[DFT-LDA] C14 HfMn2 (space group P63/mmc): magnetic moment per atom = 0.00 μB per atom
[G0W0 from HSE06] Ba₂BiInSe₅ (space group #36), after r2SCAN+rVV10 structural relaxation: computed lowest direct bandgap = 2.53 eV
[B3LYP] double perovskite barium magnesium tungstate (remark: of the electrons alone, at long wavelengths): refractive index (RI) = 2.00, birefringence = 0.000
[PBE0] CsTmCdTe3 (space group Cmcm) (remark: 4f levels left out): computed lowest direct bandgap = 2.95 eV [measured: band gap = 2.01 eV (orthorhombic)]
[HSEsol] Ag2MoO4 (space group Fd-3m): computed Eg = 3.52 eV [measured: optical gap = 3.38 eV (the highest of five samples, the lowest being 3.30 eV, at an unstated temperature, by diffuse reflectance, on a powder)]
[r2SCAN meta-GGA] C15 ZrFe₂: elastic stiffness c33 = 230 GPa, elastic stiffness c44 = 94.6 GPa, elastic stiffness c66 = 94.6 GPa
[r2SCANh] Nd10OSe14 (space group I41/acd): E_f = -2.38 eV per atom
[HSEsol] C40 tantalum disilicide: magnetic moment per atom = 0.00 μB per atom
[HSE06+D3] UB2 (space group P6/mmm): local spin moment on U = 1.01 Bohr magnetons
[optB86b-vdW] α-ditantalum carbide: V/N = 13.8 Å^3/atom [measured: volume = 13.77 Å³/atom (293 K, diffraction)]
[r2SCAN meta-GGA] lithium iodate (space group #173), after r2SCAN+rVV10 structural relaxation (remark: of the electrons alone, at long wavelengths): refractive index (RI) = 1.89, birefringence = 0.130 [measured: refractive index = 1.883 (hexagonal, at 633 nm), size of the birefringence = 0.1406 (α, single crystal, at 1060 nm)]
[BLYP] Tl2CdSnSe4 (space group I-42m): V/N = 33.4 Å^3/atom
[r2SCAN meta-GGA] D022 VNi₃: E_f = -0.22 eV per atom
[rev-vdW-DF2] Ba₂SmInSe₅ (space group #36): V/N = 30.0 Å^3/atom [measured: volume = 29.67 Å³/atom (153 K, diffraction)]
[LC-ωPBE] Ag3VO4 (space group C2/c), on the r2SCAN structure: computed Eg = 7.24 eV
[MS2] barium zinc tungstate (space group #225): E_f = -2.52 eV per atom